Simulation summary

hexagonal HgPRb (P63/mmc, hexagonal) was studied in HSEsol, where its atomic volume equals 29.0 Å3/atom. Within DFT (r2SCAN), trigonal AuCuI2 (P3121, trigonal) is found to have an atomic volume of 31.3 Å3/atom. tetragonal CeIr4LuSi4 (P4/mmm, tetragonal) was studied in DFT-PBE, where its atomic volume equals 16.7 Å3/atom. BaPd5Ge3 (Cmcm) (no spin) was studied in DFT (r2SCAN), where its atomic volume equals 18.8 Å3/atom. Within DFT-PBE, RbNbF6 (P42/mmc) is found to have an atomic volume of 38.6 Å3/atom. orthorhombic InNaO6Te2 (Pbca, orthorhombic) was studied in r2SCAN+rVV10, where its atomic volume equals 14.8 Å3/atom. In experiments on it, the volume is 14.96 Å³/atom (298 K, diffraction). Within r2SCANh, NaAlP2 (I-4m2) is found to have an atomic volume of 19.2 Å3/atom. orthorhombic CaO2 (Pnma, orthorhombic) was studied in DFT (r2SCAN), where its atomic volume equals 12.7 Å3/atom. Within r2SCAN+U, triclinic Fe2O6Rb3 (P1, triclinic) is found to have an atomic volume of 18.2 Å3/atom. hexagonal O7P2Si (P63/m, hexagonal) was studied in DFT-PBE, where its atomic volume equals 12.0 Å3/atom. Experimentally, O7P2Si (P21/c) has a volume of 11.01 Å³/atom (diffraction). Within DFT (r2SCAN), trigonal Li2O2Sr (P-3m1, trigonal) is found to have an atomic volume of 12.0 Å3/atom. hexagonal AsNiPd (P-62m, hexagonal) was studied in DFT (r2SCAN), where its atomic volume equals 13.8 Å3/atom. Within r2SCAN+rVV10, orthorhombic I2NTa (Imm2, orthorhombic) is found to have an atomic volume of 27.7 Å3/atom. Within DFT (r2SCAN), tetragonal BF5Na2 (I-42m, tetragonal) is found to have an atomic volume of 13.0 Å3/atom. CsB2F7 (P-1) was studied in r2SCAN0, where its atomic volume equals 17.2 Å3/atom. Within DFT (r2SCAN), tetragonal Pb2Rh (I4/mcm, tetragonal) is found to have an atomic volume of 22.2 Å3/atom. Experiment gives Pb2Rh (I4/mcm) a volume of 21.64 Å³/atom (diffraction). tetragonal As2Ni4Ti (P42/mnm, tetragonal) was studied in DFT (r2SCAN), where its atomic volume equals 12.6 Å3/atom. Hf8Pd11 (C2/m) was studied in DFT (r2SCAN), where its atomic volume equals 18.1 Å3/atom. Mn3NRh antiperovskite was studied in DFT (r2SCAN), where its atomic volume equals 12.1 Å3/atom. When Mn3NRh (Pm-3m) is measured, the volume is 12.21 Å³/atom (diffraction). Within r2SCAN+U, Ca2Ni3F12 (P1) is found to have an atomic volume of 12.4 Å3/atom. TiTaH (P4/nmm) was studied in DFT (r2SCAN), where its atomic volume equals 12.4 Å3/atom. Within r2SCAN+rVV10, monoclinic CoNbSe2 (P21/c, monoclinic) is found to have an atomic volume of 19.6 Å3/atom. Within DFT (r2SCAN), trigonal H13Li5Ni2 (P3m1, trigonal) is found to have an atomic volume of 7.7 Å3/atom. Na3Bi3O8 (P2/m) was studied in r2SCAN+D3, where its atomic volume equals 15.8 Å3/atom. SrNiSi2O6 (I4/m) was studied in r2SCAN+U, where its atomic volume equals 13.0 Å3/atom. LiSmO2 (C2/m) was studied in DFT (r2SCAN), where its atomic volume equals 11.9 Å3/atom. monoclinic Cl7HfScZr (C2, monoclinic) was studied in r2SCAN+rVV10, where its atomic volume equals 24.2 Å3/atom. Within DFT-PBE, CaZn2As2 (P-3m1) is found to have an atomic volume of 21.4 Å3/atom. Experimentally, CaZn2As2 (P-3m1) has a volume of 21.03 Å³/atom (diffraction). Within r2SCAN+rVV10, cubic AsCl3Eu3 (Pm-3m, cubic) is found to have an atomic volume of 29.5 Å3/atom. triclinic HfO5Te (P-1, triclinic) was studied in r2SCAN+D3, where its atomic volume equals 11.9 Å3/atom. Within r2SCAN+rVV10, monoclinic BaBr6CaRb2 (P21/c, monoclinic) is found to have an atomic volume of 37.6 Å3/atom. Within r2SCANh, orthorhombic CsCu2I3 (Cmcm, orthorhombic) is found to have an atomic volume of 36.0 Å3/atom. As measured, CsCu2I3 (Cmcm) has a volume of 34.94 Å³/atom (diffraction).